DFT results

Compound  Symmetry  Case  Theory  Mean atomic volume [Å3/atom]  expt.
GaAl  R-3m  -3% biaxial strain in the (10-10) plane  MACE-MPA-0 (machine-learned potential)  17  -
MgBNi3  Pm-3m  -  vdW-DF2  12  -
Ge3N2O3  Cmc21  -  WC  11  -
GaAlP2  P-4m2  ε_[100] = -1.5%, uniaxial  rSCAN  20  -
covellite CuS  P63/mmc  -  rev-vdW-DF2  17  volume 17.01 Å³/atom (diffraction)
KCrF3  I4/mcm  -  DFT (PBEsol)  14  volume 14.69 Å³/atom (diffraction)
YSc2Al2N5  R3m  at 3 GPa  CHGNet 0.3.0 (machine-learned potential)  11  -
Mg3ZnO4  Pm-3m  -  DFT-LDA  9  -
B2 RhAl  Pm-3m  -  PET-MAD-S 1.6 (machine-learned potential)  13  -
LaSb5O12  R-3m  -2.4% isotropic strain within the (0001) plane  DFT (PBEsol)  14  unstrained LaSb5O12 (R-3m): volume 13.96 Å³/atom (293 K, diffraction)
NbTaS2Se2  P3m1  -1.5% isotropic strain within the (0001) plane  PBE+D3(BJ)  20  -
Te2MoO9  Cmmm  -  DFT (PBE)  15  -
LaAu2  Imma  -  SevenNet-l3i5 (machine-learned potential)  24  -
Hf6CoBi2  P-62m  -3% isotropic strain within the (0001) plane  DFT (PBE)  21  -
CdHgTe2  P3m1  ε_[1-100] = +2.4%, uniaxial  DFT (PBE)  37  -
TaGe  I-4m2  -  PBE+SOC  18  -